LiZnF3 in Pnma by DFT-r2SCAN => volume 10.2 Å³/atom
Sc2O2S in P63/mmc, +1.5% uniaxial strain along [1-100] by DFT-PBEsol => static permittivity 17.1
Pb2FeTaO6 in P4/mmm, (001) plane strained biaxially by +2.4%, remaining dimensions unchanged by DFT-PBEsol (remark: not the ground state) => calculated band gap 0.00 eV
BeFeNi2 in P4/mmm, (001) plane strained biaxially by +2.25%, remaining dimensions unchanged by DFT-PBE => net moment 0.83 μB/atom
Li2H2OS in Pm by DFT-PBE => mean electron mass 0.53 m_e
Al5InGa2N2As6 in Pm by PET-MAD-S 1.6 (machine-learned potential) => lowest optical phonon at the zone centre (negative if imaginary) 49.03 cm⁻¹
CuCl in P4/nmm by optB88-vdW => volume 19.2 Å³/atom; vs experiment: CuCl (P63mc): volume = 21.25 Å³/atom (diffraction)
Ba2ZrTiO6 in P4/mmm by DFT-PBE => lattice constant a 4.143 Å, lattice constant c 8.214 Å, density 6.005 g/cm³, mean distance to the nearest neighbour 2.193 Å
Ta2Nb2AsP3 in Cm by DFT-PBEsol (remark: doubtful) => density of states within about 0.2 eV of the Fermi level 0.132 states/eV per atom
Ca2AuGe in Amm2 by PET-OMat-S (machine-learned potential) (remark: without LO-TO splitting) => top optical phonon 200 cm-1
In4PBiSb2 in Pmm2 by DFT-PBEsol => volume 32.9 Å³/atom
Na2TaNbO6 in P4mm by DFT-PBE => calculated band gap 1.71 eV
TiCo2Al in P4/mmm by DFT-PBE => lattice constant a 4.112 Å, lattice constant c 2.930 Å, density 6.459 g/cm³, mean distance to the nearest neighbour 2.525 Å, shortest distance from Co to its first shell of neighbours 2.525 Å, longest distance from Co to its first shell of neighbours 2.525 Å
cubic SrF2 by GW (G0W0@PBE) => calculated band gap 9.96 eV
InAl2P3 in P3m1, at a pressure of 8 GPa by DFT-PBE => lattice constant a 3.876 Å, lattice constant c 9.526 Å, density 3.506 g/cm³, mean distance to the nearest neighbour 2.340 Å, shortest distance from Al to its first shell of neighbours 2.300 Å, longest distance from Al to its first shell of neighbours 2.349 Å
Ru2Hg2O7 in Fd-3m by DFT-PBE => energy of formation -0.69 eV/atom
Cd5STe4 in R3m by MACE-MPA-0 (machine-learned potential) => volume 34.6 Å³/atom
Co in Fm-3m by DFT (LDA) (remark: doubtful) => elastic Debye temperature 679.1 K; vs experiment: Debye temperature = 410 K (cubic)
In2MnFeO6 in P-6m2, +3% biaxial strain in the (0001) plane by DFT-PBEsol => lattice constant a 3.450 Å, lattice constant c 11.65 Å, density 6.035 g/cm³, mean distance to the nearest neighbour 1.999 Å, shortest distance from Mn to its first shell of neighbours 1.883 Å, longest distance from Mn to its first shell of neighbours 1.992 Å
Fe4Co3Ni in Im-3m by r²SCAN+rVV10 => density of states within about 0.2 eV of the Fermi level 0.787 states/eV per atom, spin polarisation near the Fermi level -66.01 %, largest spin moment on one atom 3.082 μB
Co3Pd5Ni2 in P3m1, at 2.5 GPa by DFT-PBE => density of states within about 0.2 eV of the Fermi level 1.336 states/eV per atom, spin polarisation near the Fermi level -67.56 %, largest spin moment on one atom 2.004 μB
SrCr2BiO6 in R3 by DFT-r2SCAN => calculated gap between filled and empty bands at the mesh's k-points, which can be wider than the band gap (0 if under 0.1 eV) 0.00 eV
ZrS2, two-dimensional (2D) nanosheet, -0.75% uniaxial strain along the shortest lattice vector by DFT-PBE => mean distance to the nearest neighbour 2.569 Å, height between the outermost atoms 2.910 Å, shortest distance from Zr to its first shell of neighbours 2.569 Å, longest distance from Zr to its first shell of neighbours 2.576 Å, transverse strain in the plane 0.145 %
Sr2ScNbO6 in P4/mmm by DFT-r2SCAN => lattice constant a 4.051 Å, lattice constant c 8.145 Å, density 5.083 g/cm³, mean distance to the nearest neighbour 2.135 Å